DFT results

Compound; Space group; System; Method; Remark; Result; expt.
CH4P2O; P-42_1m; at 3 gigapascals; HSE06+D3(BJ); -; "calculated smallest direct gap 2.737 eV; hole mass (harmonic mean over directions) 0.982 m_e"; -
C7H9NO2S; P1; at 2 gigapascals; HSE06+D3; -; volume 8.6 Å³ per atom; C7H9NO2S (P1) at ambient pressure: volume 10.14 Å³/atom (295 K, diffraction)
BaRh2Sn; P63/mmc; -; PBEsol+DMFT; -; "largest lasting moment of a d shell in the paramagnet 0.076 μB; largest instantaneous moment of a d shell 1.102 μB; mass enhancement of the quasiparticles 1.153"; -
C16F8I2; P2_1/c; at 2 gigapascals; r²SCAN+D3(BJ); doubtful; mean electron mass 2.36 electron masses; -